Calculated properties

ReO3-type tungstic oxide / r2SCAN meta-GGA / ρ_calc 6.973 g/cc / average nearest-neighbor distance 1.904 Å / a-axis length 3.808 Å / minimum W–neighbor distance d_min 1.904 Å; vs observed: a = 3.772 Å (powder); WO3 (P21/c): density 7.16 g/cm³
ZrGeCl6 (space group P-31m) / rev-vdW-DF2 / formation energy per atom -1.54 eV/atom
HfZrTi2N4 (space group Cm), +3% axial strain along [010] at fixed cross-section / DFT (PBEsol) / average nearest-neighbor distance 2.142 Å / shortest bond length from N to its first coordination sphere 2.106 Å / distance from nitrogen to the furthest atom in its first coordination sphere 2.276 Å
ordered W0.5Mo0.5Co3 (space group P-6m2) / DFT (PBEsol) / formation energy per atom -0.12 eV/atom